{"compound": "KTlCl4", "space_group": "I41/a, #88", "method": "HSE06 hybrid DFT", "calculated band gap [eV]": 3.65}
{"compound": "La8Ge5Se", "space_group": "I-4", "method": "r2SCAN meta-GGA", "net magnetization [Bohr magnetons per atom]": 0.00}
{"compound": "Sr2Mg2Zn15", "space_group": "R-3m, #166", "method": "linear response in r2SCAN", "total EPC strength": 0.48}
{"compound": "ZrW2O8", "space_group": "C2/c, #15", "experiment": "ZrW2O8 (P213): volume = 17.44 Å³/atom (diffraction)", "method": "r2SCAN meta-GGA", "atomic volume [Å^3/atom]": 12.9}
{"compound": "Y2ZnO2", "space_group": "I4/mmm", "method": "r2SCAN meta-GGA", "ρ_calc [g cm⁻³]": 5.06, "formation energy with respect to competing phases [meV atom⁻¹]": 153, "cohesive energy E_c [eV per atom]": 5.65, "DOS at the Fermi level [per eV per atom]": 0.21}
{"compound": "KMg2FeAlSi3O12", "space_group": "P1, #1", "method": "r2SCAN meta-GGA", "remark": "the magnetic order is undecided", "largest local moment [Bohr magnetons]": 3.01, "volume magnetization μ_0M [T]": 0.19}
{"compound": "Sc3Ge", "space_group": "P42/n", "method": "G0W0 from r2SCAN", "inelastic lifetime τ of 2 eV electrons in the G0W0 approximation [fs]": 2.8, "electron λ_inel (2 eV, G₀W₀) [nm]": 0.3, "electron λ_inel (5 eV, G₀W₀) [nm]": 0.117, "G0W0 quasiparticle lifetime of holes 2 eV below the Fermi level [fs]": 3.3, "G0W0 hole inelastic mean free path at 2 eV [nm]": 0.5}
{"compound": "Zr3SiO8", "space_group": "P-43m", "method": "r2SCAN meta-GGA", "ρ_calc [g cm⁻³]": 5.61, "formation energy with respect to competing phases [meV atom⁻¹]": 53, "cohesive energy E_c [eV per atom]": 7.23}
{"compound": "DyAuIn2", "space_group": "I4/mmm, #139", "method": "r2SCAN meta-GGA", "clean-limit coherence length (r2SCAN) [nm]": 7355, "r2SCAN London penetration depth λ_L in the clean limit [nm]": 46, "λ⟨ω²⟩ (r2SCAN) [meV²]": 40, "α²F-weighted log-average phonon energy from r2SCAN [meV]": 8.3, "depairing critical current density in the clean limit [MA/cm²]": 0.65}
{"compound": "Ti8Si", "space_group": "I4/mmm", "method": "r2SCAN meta-GGA", "shear modulus μ [GPa]": 50, "Young's modulus [GPa]": 133}
{"compound": "BeSnP2", "space_group": "I-42d, #122", "method": "r2SCAN meta-GGA", "ε_elec from r2SCAN": 9.81}
{"compound": "wurtz-stannite Li2CdGeO4", "method": "r2SCANh", "calculated band gap [eV]": 3.98}
{"compound": "Al8BC5", "space_group": "R-3m, #166", "method": "isotropic Eliashberg theory in r2SCAN", "superconducting critical temperature T_c from the isotropic Eliashberg equations [K]": 0.0}
{"compound": "GaSbS4", "space_group": "P2/m, #10", "method": "phonons at Γ and the response to a field (r2SCAN+rVV10)", "static relative permittivity supplied to AMSET": 15.9, "effective energy of the polar optical phonons [meV]": 38}
{"compound": "Th3Pt", "space_group": "Cmcm, #63", "method": "r2SCAN meta-GGA", "atomic volume [Å^3/atom]": 28.9}
{"compound": "stronalsite (Na2SrAl4Si4O16)", "experiment": "density = 2.95 g/cm³ (stronalsite, minor Ba present, specific gravity)", "method": "r2SCAN meta-GGA", "ρ_calc [g cm⁻³]": 2.91, "formation energy with respect to competing phases [meV atom⁻¹]": -8, "cohesive energy E_c [eV per atom]": 6.18}
{"compound": "Ag3Al4", "space_group": "R-3m, #166", "method": "r2SCAN+D4", "ρ_calc [g cm⁻³]": 6.30, "formation energy with respect to competing phases [meV atom⁻¹]": 16, "DOS at the Fermi level [per eV per atom]": 0.29}
{"compound": "Ca2In2S5", "space_group": "Pnma, #62", "method": "r2SCAN meta-GGA", "net magnetization [Bohr magnetons per atom]": 0.00}
{"compound": "Ba2IrO5", "space_group": "Pnma", "method": "Boltzmann equation in r2SCAN", "off-diagonal fraction κ_OD/κ_L at room temperature (BTE, r2SCAN) [%]": 18.84, "mode-averaged phonon linewidth normalized by frequency at room temperature with the r2SCAN meta-GGA [%]": 2.9}
{"compound": "Sr2ZrO4", "space_group": "P42/ncm, #138", "method": "r2SCAN meta-GGA", "κ_ph,a (300 K, r2SCAN BTE) [W/(m K)]": 2.37, "BTE-calculated b-direction phonon thermal conductivity κ_ph at room temperature in r2SCAN [W/(m K)]": 2.37, "lattice thermal conductivity along the c axis at room temperature (BTE, r2SCAN) [W/(m K)]": 1.34, "phonon mean free path at 50% cumulative lattice thermal conductivity at room temperature (BTE, r2SCAN) [nm]": 2.3, "average LTC at room temperature excluding isotope scattering, from r2SCAN Boltzmann transport calculations [W/(m K)]": 2.03, "four-phonon contribution to the total scattering rate of heat-carrying phonons at room temperature (BTE, r2SCAN) [%]": 14.4}
{"compound": "Zr5Si3C", "space_group": "P63/mcm, #193", "method": "r2SCAN meta-GGA", "formation energy from the elements [eV per atom]": -0.93}
{"compound": "Rb2TeO3", "space_group": "C2/m, #12", "method": "r2SCAN with the gap of HSE06, with independent particles", "imaginary part of the film's refractive index at 532 nm": 0.00, "film n at 532 nm": 1.71}
{"compound": "MnIrO4", "space_group": "I41md, #109", "system": "gap: own, wavelength: 365, period: 100, width: 30, height: 150", "method": "Meep, on r2SCAN", "wire-grid PER at 365 nm [dB]": 14.5, "pass-axis transmittance of the wire grid at 365 nm [%]": 71}
{"compound": "Ag2AsSe3", "space_group": "P-1, #2", "method": "r2SCAN meta-GGA", "ρ_calc [g cm⁻³]": 5.93, "formation energy with respect to competing phases [meV atom⁻¹]": 31, "cohesive energy E_c [eV per atom]": 2.81}